Simulation summary

* CaMgCo2Si2 (space group P-3m1, #164), at 3 GPa: r2SCAN net magnetic moment 0.17 μB per atom
* CaGeTe2O8 (space group R-3m): PBEsol formation energy -1.25 eV per atom
* HfIr5Al4 (space group P4/mmm, #123): vdW-DF-C09 (remark: doubtful: it includes the strain energy of another functional's geometry) formation energy -0.96 eV per atom
* CsAlTe2 (space group Immm): HSE06 lattice constant a 6.571 Å, lattice constant b 8.094 Å, lattice constant c 13.23 Å, density 3.920 g/cm³, mean distance to the nearest neighbour 2.927 Å, shortest distance from Cs to its first shell of neighbours 3.858 Å
* Ga2Al2NAs3 (space group Cm): r2SCAN volume 19.1 Å³ per atom
* SrCa4Ag5 (space group P4/mmm, #123), (001) biaxial strain, ε = +1%: HISS calculated band gap 0.00 eV
* Pt7Ni5 (space group Pmm2, #25), (010) biaxial strain, ε = +1%: HSE12 net magnetic moment 0.63 μB per atom
* In2O3 (space group P6_3mc, #186), at 12 GPa: SCAN volume 11.8 Å³ per atom [experimental value: In2O3 (R-3c) at ambient pressure: volume 12.61 Å³/atom (diffraction)]
* Ta2Si3 (space group C2/m), on the lattice of Ta2Al3: BEEF-vdW density of states within about 0.2 eV of the Fermi level 0.347 states/eV per atom
* MoF6 (space group P-31m, #162), at 2 GPa: r²SCAN+D3(BJ) (remark: doubtful: two programs disagree under rev-vdW-DF2) volume 12.4 Å³ per atom [experimental value: MoF6 (Pnma) at ambient pressure: volume 14.84 Å³/atom (diffraction)]
* In3GaP2Sb2 (space group Cm, #8): PET-MAD-S 1.6+D3(BJ) (machine-learned potential) lowest optical phonon at the zone centre (negative if imaginary) 39.35 cm⁻¹
* RuPt4Ni3Si4 (space group Pm, #6): r2SCAN calculated band gap 0.00 eV
* Ti4CoAg3 (space group P4/mmm, #123): r²SCAN+rVV10 volume 16.0 Å³ per atom
* Eu2AuGe (space group Fm-3m, #225), under +2.25% shear between [001] and [110]: SCAN net magnetic moment 3.35 μB per atom
* Yb2Eu2Bi2O (space group I4/mmm, #139), (001) biaxial strain, ε = +4.5%: MACE-MPA-0 (machine-learned potential) energy relative to the unstrained cell 37.40 meV/atom, mean in-plane stress, positive in tension 4.204 GPa
* NOClF4 (space group I4cm, #108), at 1 GPa: r²SCAN+D3(BJ) mean electron effective mass 2.16 electron masses
* Co4Ni3Ag (space group P2/m, #10): r2SCAN (remark: doubtful: it includes the strain energy of another functional's geometry) formation energy 0.17 eV per atom
* Lu2S3 (space group Pnma), -1% uniaxial strain along [001]: PET-OMat-S (machine-learned potential) volume 20.3 Å³ per atom
* S (space group Pnnm), -3% biaxial strain in the (001) plane: r²SCANh calculated smallest direct gap 3.098 eV
* BeHgZn8Se6Te4 (space group C2): PET-OMat-S (machine-learned potential) (remark: without LO-TO splitting) highest zone-center phonon frequency 436 cm⁻¹
* Ba2RuFeSe6 (space group Fm-3m): TASK net magnetic moment 0.76 μB per atom
* Pb5S2Se2Te (space group C2/m, #12): PET-OMAD-S (machine-learned potential) bulk modulus 48 GPa
* HgIn4Sb4Se (space group R3m, #160): PBEsol volume 33.6 Å³ per atom
* C (space group C2/m), -0.5% uniaxial strain along [100]: PBEsol volume 6.0 Å³ per atom [experimental value: unstrained C (Fd-3m): volume 5.67 Å³/atom (313 K, diffraction)]
* Cs3NbO4 (space group Imm2, #44), (001) biaxial strain, ε = -0.75%: r2SCAN energy relative to the unstrained cell 0.598 meV/atom, mean in-plane stress, positive in tension -0.357 GPa
* Ba4CdO5 (space group I4/m, #87): MACE-MPA-0 (machine-learned potential) formation energy -2.27 eV per atom
* Pb3Cu2O5 (space group Immm, #71): PBEsol formation energy -0.84 eV per atom
* Mo2VSe2Te4 (space group P3m1, #156), +2% equibiaxial strain in (0001), other strain components zero: vdW-DF2 largest spin moment on one atom 1.256 μB, energy relative to the unstrained cell 7.523 meV/atom, mean in-plane stress, positive in tension 2.061 GPa
* Bi2InO4F (space group C2/m, #12), (001) biaxial strain, ε = -0.8%: HSE06 calculated smallest direct gap 3.462 eV, median energy of the optical transitions 7.583 eV
* Ru2CoPt4Cu (space group P4/mmm, #123), (001) biaxial strain, ε = -0.5%: PBEsol density of states within about 0.2 eV of the Fermi level 1.156 states/eV per atom, spin polarisation near the Fermi level -6.44 %, largest spin moment on one atom 1.819 μB, magnetocrystalline anisotropy per volume (positive for an easy axis) -2.226 MJ/m³, orbital moment of the most magnetic element 0.040 μB, energy relative to the unstrained cell 0.919 meV/atom
* Sr4PBiS (space group I4mm, #107), at 1 GPa: r2SCAN lattice constant a 5.382 Å, lattice constant c 16.68 Å, density 4.278 g/cm³, mean distance to the nearest neighbour 2.915 Å
* La6Bi3PTe2 (space group C2/m, #12): HSE12 volume 34.0 Å³ per atom